First-principles data

formula; space group; case; functional; remark; result; expt.
orthorhombic Mg4Zn3O7; Imm2, No. 44; -; r²SCAN; -; "cell parameter a 2.996 Å; lattice parameter b 4.230 Å; cell parameter along the c axis 20.95 Å"; -
monoclinic Ba2InPbP; P21/m, No. 11; (010) face, 4.7 Å thick film; GGA-PBEsol; -; ionization energy 2.56 eV; -
orthorhombic LaIrIn2; Cmcm, No. 63; (001) face, 12.2 Å thick film; HSE; doubtful: it includes the strain energy of another functional's geometry; specific surface energy 1.16 J m⁻²; -
hexagonal NbCu2; P6/mmm, No. 191; (11-20) face, 6.4 Å thick film; GGA-PBEsol; -; specific surface energy 2.45 J m⁻²; -
triclinic ordered ReS1.5Se0.5; P-1, No. 2; -; r2SCAN+D3(BJ); -; formation energy per atom -0.66 eV atom⁻¹; -
In3Ga2N5; R3m; neutral N interstitial, 30-atom cell; r²SCAN; doubtful: the moment doesn't fit the electron count, so bands are partly filled on this k-mesh; "computed widest DOS gap near the Fermi level E_F 0.239 eV; computed gap between the highest occupied and lowest unoccupied levels 0.000 eV"; -
Ba3MnN3; P63/m; (0001) surface, 5.4 Å film; optPBE-vdW; doubtful; work function φ 2.62 eV; -
AuSnAs; -; slab model of the (11-20) surface, ca. 8 Å thick, in the ordered crystal's own setting, outermost Au sites occupied by Li; r²SCAN; -; density of states within about 0.2 eV of the Fermi energy 0.372 states/eV per atom; -
W3Rh5; Amm2; Nb substituting for W (site 1 of 3), 1 in 12; SevenNet-0 (machine-learned potential); -; ΔE_sub -0.75 eV; -
Cu3Nb2O8; P-1; -; r2SCANh; "not the ground state; doubtful"; computed widest DOS gap near the Fermi level E_F 2.179 eV; Cu3Nb2O8 (P-1): band gap 2.5 eV (film, 145 nm, 295 K, UV-vis absorption edge)
tetragonal ordered Sr0.5Ca0.5CrO4; I-4m2, No. 119; v(Cr)^{0} (site 1 of 2), 36-atom supercell, referenced to the pure elements; optPBE-vdW; doubtful: it includes the strain energy of another functional's geometry; formation energy E_f 14.94 eV; -
tetragonal ordered Mg0.4Cd0.6Te; I-4m2, No. 119; (100) face, 6.9 Å thick film; GGA-PBEsol; -; computed direct band gap 1.696 eV; Mg0.4Cd0.6Te (alloy, F-43m): band gap 2.35 eV (film, 5 K)
orthorhombic YZn2Ge2; Cmcm, No. 63; (001) face, 4.0 Å thick film; PET-MAD-S 1.6 (machine-learned potential); -; specific surface energy 0.88 J m⁻²; -
tetragonal MgYGe; I4/mmm, No. 139; (001) face, 15.1 Å thick film; AM05; -; specific surface energy 1.01 J m⁻²; -
orthorhombic lead tetroxide (Pb3O4); Pbam, No. 55; Zn(Pb) (site 2 of 2), substituted fraction x = 1/12; r²SCAN; -; "cell parameter a 7.036 Å; lattice parameter b 9.885 Å; cell parameter along the c axis 3.443 Å; average bond length at the dopant site (6 nearest neighbors) 2.392 Å; lattice volume change on a per-atom basis 0.345 %"; -
rhombohedral RbSmSe2; R-3m, No. 166; (11-20) face, 4.3 Å thick film; r2SCAN+SOC; -; ionization energy 5.06 eV; -
monoclinic Ca3Au2Zn9; C2/m, No. 12; Au(i)^{0}, 28-atom simulation cell; r2SCAN+SOC; -; density of states within about 0.4 eV of the Fermi energy 0.330 states/eV per atom; -
orthorhombic CrGe2; Pnma, No. 62; (001) face, 12.3 Å thick film; LDA; -; work function φ 3.66 eV; -
GeGa4Se7; Pc; Sb substituting for Se (site 2 of 7), 1 in 28; r²SCAN; -; "total spin moment per cell 1 μB; maximum local spin moment 0.270 μB"; -
h-lithium manganese borate; -; v(O)^{0} (site 1 of 3), 36-atom simulation cell; r2SCAN+rVV10; not the ground state; "total spin moment per cell 30 μB; maximum local spin moment 4.283 μB"; -
tetragonal Hf2Ti3CN4; I4mm, No. 107; (110) face, 6.5 Å thick film; rMS-RPBEl; -; density of states within about 0.2 eV of the Fermi energy 0.341 states/eV per atom; -
PtS; P42/mmc; Nb substituting for Pt, 1 in 16; MACE-MPA-0 (machine-learned potential); -; ΔE_sub 0.02 eV; -
orthorhombic hafnium germanate (HfGeO4); Cmmm, No. 65; (010) face, 6.6 Å thick film; GGA-PBEsol; -; computed band-gap energy 2.08 eV; -
MgY2Se3; -; slab model of the (001) surface, ca. 9 Å thick, in the ordered crystal's own setting, outermost Y sites occupied by Lu; HSE; -; density of states within about 0.2 eV of the Fermi energy 0.518 states/eV per atom; -